AlB<sub>3</sub>As<sub>4</sub> in R3m / r²SCAN / calculated lowest direct band-gap energy E<sub>dir</sub> 1.125 eV
MgCdGe2P3As in P1, +1.5% uniaxial strain along [010] / HSE06 / calculated lowest direct band-gap energy E<sub>dir</sub> 1.869 eV
strontium hafnate in R-3c / vdW-DF3-opt1 / calculated lowest direct band-gap energy E<sub>dir</sub> 4.224 eV [experiment: SrHfO3 (Pnma): band gap 6.1 eV (film, spectroscopic ellipsometry)]
Mg<sub>4</sub>P<sub>2</sub>O in I4/mmm / r²SCANh / calculated lowest direct band-gap energy E<sub>dir</sub> 2.894 eV
Mg2CdHgSe4 in Pm / LDA / calculated lowest direct band-gap energy E<sub>dir</sub> 0.709 eV
scandium aluminate in Pmc2<sub>1</sub> / HISS+SOC / calculated lowest direct band-gap energy E<sub>dir</sub> 6.352 eV
Hf3ZrS8 in C2/m / HSE06 / calculated lowest direct band-gap energy E<sub>dir</sub> 1.305 eV
InGaAl3As5 in Imm2, with the lattice vectors of InGaAl3P5 / r²SCAN+SOC / calculated lowest direct band-gap energy E<sub>dir</sub> 1.490 eV